1. Fe3MnB2 (Fmm2): DFT (PBEsol) crystal density 7.863 g cm⁻³, avg. NN distance r_NN 2.110 Å, length of lattice vector a 4.120 Å, b 7.100 Å, unit-cell edge length c 7.048 Å, mean bond length between the Mn site and its 15 nearest neighbours 2.452 Å
2. rock-salt CrN (Fm-3m): PET-OMat-S (machine-learned potential) (remark: not the ground state; without LO-TO splitting) highest Γ-point phonon frequency 187 cm-1; vs measured: CrN (Fm-3m): highest zone-centre phonon = 403 cm⁻¹ (film, 300 K, far-infrared ellipsometry)